First-principles data

Experiment gives CdGeAs2 (I-42d) a highest zone-centre phonon of 274 cm⁻¹ (at room temperature, by Raman scattering, on a slice of an ingot). MACE-MPA-0+D3(BJ) (machine-learned potential) gives chalcopyrite cadmium germanium arsenide [I-42d, tetragonal] (+3% strain along [110], no Poisson relaxation) (remark: without LO-TO splitting) a highest Γ-point phonon frequency of 238 cm^-1.
DFT-PBEsol gives Ag2SiS3 [C2/c, monoclinic] a mean atomic volume of 20.8 A^3/atom.